CuCdGaS3 (Cc, #9), ordered, space group P1, 71% unlike pairs
functional: r²SCAN
energy relative to the ordered Cm structure: 1.674 meV/atom

PdSn (Pnma), -0.8% uniaxial strain along [010]
functional: r²SCAN
lattice parameter a: 6.175 Å
b: 3.883 Å
c: 6.509 Å
density ρ: 9.582 g cm⁻³
⟨d_NN⟩: 2.668 Å
minimum first-shell distance around Sn: 2.668 Å
experiment: PdSn (Pnma): a = 6.13, b = 3.87, c = 6.32 Å (diffraction, on the paper's own axes)

HfNAt (Pmmn)
functional: rev-vdW-DF2
electron band mass: 0.38 mₑ

C5H10N2Te2 (C2/c, #15), at 4 gigapascals
functional: HSE06+D3(BJ)
computed smallest valence-to-conduction band gap at the same k-point: 2.039 eV
harmonic mean of the directional hole effective masses: 0.697 mₑ